* ScInSi2O7 (C2), +2% biaxial strain parallel to (010), zero out-of-plane strain: r2SCAN+rVV10 hole effective mass (harmonic mean over directions) 2.383 m_e
* Ta2W2CN (P2/m), +0.75% uniaxial deformation along [100]: MACE-MPA-0 (machine-learned potential) volume per atom 12.9 Å3/atom
* KNaLi2Se2 (P4mm): SCAN (remark: doubtful: it includes the strain energy of another functional's geometry) ΔE_f -1.34 eV per atom
* GeSb2Se2Te2, isolated sheet: DFT-PBEsol computed minimum direct band gap 0.762 eV
* tetragonal perovskite lead(II) titanate, ε_biax = -0.8% in the (001) plane: DFT-PBEsol volume per atom 12.7 Å3/atom; vs measured: unstrained PbTiO3 (P4mm): volume 12.66 Å³/atom (90 K, diffraction)
* ZrNi4As2 (P42/mnm), ε_biax = +2% in the (001) plane: PET-MAD-S 1.6 (machine-learned potential) volume per atom 13.4 Å3/atom
* Cs2AuInCl6 (P4/mmm): PET-OMAD-S (machine-learned potential) lowest zone-centre optic mode frequency (negative when imaginary) 32.35 1/cm
* AuBe5-type ZrNi5 (F-43m), -2.4% biaxial strain in the (111) plane: WC magnetization M 0.04 Bohr magnetons per atom
* zinc-blende beryllium selenide, under +3% shear between [110] and [001]: GW (G0W0@PBE) computed minimum direct band gap 5.576 eV; vs measured: unstrained BeSe (zincblende, F-43m): smallest direct gap 5.5 eV (direct gap at zone centre)
* VTaO4 (P-4m2): DFT-PBEsol ΔE_f -2.54 eV per atom
* bismuth vanadium tetraoxide (BiVO4) (P-4m2): PET-OMAD-S (machine-learned potential) volume per atom 11.4 Å3/atom; vs measured: BiVO4 (Pbcn): volume 13.51 Å³/atom (diffraction)
* K2CuClBr2 (P3m1): DFT-PBE ΔE_f -1.24 eV per atom
* Ag5Pb2O6 (P-31m), under +2.25% shear between [0001] and [11-20]: DFT (r2SCAN) nearest-neighbor distance averaged over all atoms 2.169 angstrom, shortest O–X distance (X in the first shell) 2.119 angstrom, longest O–X distance (X = first-shell neighbor) 2.315 angstrom
* GeBi3SbS7 (P3m1), ε_biax = -3% in the (0001) plane: DFT-PBE m_e* 0.23 m_e
* B2 MgAg (Pm-3m), under an applied pressure of 8 GPa: DFT-PBEsol unit-cell edge length a 3.187 angstrom, density ρ 6.782 g/cm^3, nearest-neighbor distance averaged over all atoms 2.760 angstrom, shortest Ag–X distance (X in the first shell) 2.760 angstrom, longest Ag–X distance (X = first-shell neighbor) 2.760 angstrom, (V − V_0)/V_0 -8.461 %; vs measured: MgAg (beta', Pm-3m) at ambient pressure: density 6.089 g/cm³ (single crystal, 150 K); MgAg (CsCl type (B2), Pm-3m) at ambient pressure: a = 3.305 Å
* IrWO5 (Amm2): DFT (r2SCAN) (remark: doubtful: it includes the strain energy of another functional's geometry) ΔE_f -1.48 eV per atom
* magnesium monosulfide (MgS) (P63mc): DFT-PBE density ρ 2.027 g/cm^3, nearest-neighbor distance averaged over all atoms 2.465 angstrom, unit-cell edge length a 4.034 angstrom, c-axis length 19.65 angstrom, avg. NN distance at the Mg site (4 neighbors) 2.466 angstrom; vs measured: MgS (cubic, Fm-3m): density 2.68 g/cm³ (theoretical density)
* NbCd3 (Pm-3m): LDA (VWN) average DOS within approximately ±0.2 eV of the Fermi level 0.411 states/eV per atom, average Fermi velocity 4.867 10⁵ m/s
* AlB3N4 (Pm), -1% uniaxial deformation along [100]: GFN1-xTB (tight binding) strain energy per atom 0.934 meV/atom, longitudinal stress in uniaxial tension (+) or compression (−) -3.700 GPa
* GeSb2Se4 (R-3m): DFT-PBEsol unit-cell edge length a 3.856 angstrom, c-axis length 38.21 angstrom, density ρ 6.401 g/cm^3, nearest-neighbor distance averaged over all atoms 2.750 angstrom, shortest Sb–X distance (X in the first shell) 2.802 angstrom, longest Sb–X distance (X = first-shell neighbor) 2.802 angstrom
* CoNi3Cu2Sn6 (P-3m1): DFT-PBE average DOS within approximately ±0.4 eV of the Fermi level 0.513 states/eV per atom
* ordered Ge0.5Si0.5O2 (C2): DFT-PBE computed energy band gap 3.90 eV
* S3O4 (Pmmm): optB88-vdW (remark: doubtful) average DOS within approximately ±0.4 eV of the Fermi level 0.445 states/eV per atom
* ordered Ga0.25Al0.75N (P3m1), +0.8% uniaxial deformation along [0001]: GW (G0W0@PBE) computed minimum direct band gap 4.930 eV; vs measured: Ga0.25Al0.75N (alloy, wurtzite, P63mc): band gap 5.25 eV (film, 300 K, deep-UV photoluminescence)
* ScTi4TaGa8 (C2/m): DFT-PBE unit-cell edge length a 8.475 angstrom, lattice parameter b 6.539 angstrom, c-axis length 8.506 angstrom, density ρ 6.981 g/cm^3, nearest-neighbor distance averaged over all atoms 2.645 angstrom, lattice angle β of the conventional cell 100.2 degrees
* ordered PbS0.5Se0.25Te0.25 (Pmmm): DFT (LDA) volume per atom 27.2 Å3/atom
* ordered W0.5Mo0.5S1.75Se0.25 (Pm): SevenNet-0 (machine-learned potential) (remark: doubtful: it includes the strain energy of another functional's geometry) ΔE_f -0.85 eV per atom
* ordered Si0.5Sn0.5 (Cm), ε_biax = +3% in the (001) plane: DFT-PBEsol (remark: doubtful) longest Si–X distance (X = first-shell neighbor) 3.253 angstrom
* RhCo (R-3m): RPBE average DOS within approximately ±0.4 eV of the Fermi level 1.387 states/eV per atom, spin polarization P close to the Fermi level -30.34 %, largest atomic spin magnetic moment 1.936 Bohr magnetons
* rhombohedral Sb (R-3m), +2.4% uniaxial strain along [0001], other dimensions held: DFT-PBE strain energy per atom 1.313 meV/atom, longitudinal stress in uniaxial tension (+) or compression (−) 0.771 GPa
* RuNi3Si4 (Pm): MACE-MPA-0 (machine-learned potential) lowest zone-centre optic mode frequency (negative when imaginary) 128.3 1/cm
* ordered CdSe0.5Te0.5 (P3m1): DFT-PBE ΔE_f -0.52 eV per atom